Computed values

crystal, symmetry, case, method, remark, "calculated direct gap E_g,dir [eV]", lab value
Ba2CdH6, P-3m1, -, r2SCAN, -, 1.953, -
Sc6TeS12, R-3, -, r2SCAN, doubtful: the gap is so narrow that the bands may be crossed or inverted, 0.214, -
BiNbO4, P2/c, -, GW (G0W0@HSE06), -, 3.607, "BiNbO4 (P-1): optical gap = 3.36 eV (at an unstated temperature, by diffuse reflectance, on a polycrystal)"
B3N2P, C222, P = 3 GPa, HSE06, -, 2.393, -